GaAlAsSb (P3m1) | GGA-PBEsol | average volume per atom 26.0 Å³ per atom
K2PbSnO4 (P-6m2) | GGA-PBEsol | average volume per atom 19.9 Å³ per atom
BaNb4O6 (P4/mmm) | WC | average volume per atom 13.0 Å³ per atom
WCr2PtC (P4/mmm), biaxially strained by +1% in the (001) plane | r²SCAN | average volume per atom 12.9 Å³ per atom
Cs2MoBr5I (I4mm) | GGA-PBEsol | average volume per atom 34.6 Å³ per atom
BaLi4Sb2 (R-3m) | SCAN+rVV10 | average volume per atom 24.5 Å³ per atom
Co2PtPd (P4/mmm), -1% uniaxial strain along [001] | DFT-LDA | average volume per atom 12.4 Å³ per atom
Zr3GeP (P1), Cm-type order, 38% pairs of dissimilar atoms | r²SCAN | average volume per atom 20.2 Å³ per atom
BaLaTi2O6 (P4/mmm) | r²SCAN | average volume per atom 12.5 Å³ per atom
LaInZnTe3 (Cmcm) | PET-OMat-S (machine-learned potential) | average volume per atom 34.8 Å³ per atom
scheelite-type ScVO4, under uniaxial strain of -0.8% in the [110] direction | HSE | average volume per atom 10.4 Å³ per atom [expt.: unstrained ScVO4 (I41/amd): volume = 11.72 Å³/atom (diffraction)]
InGa3P2Sb2 (Cmm2), -1.5% uniaxial strain along [100] | PET-OMat-S (machine-learned potential) | average volume per atom 26.5 Å³ per atom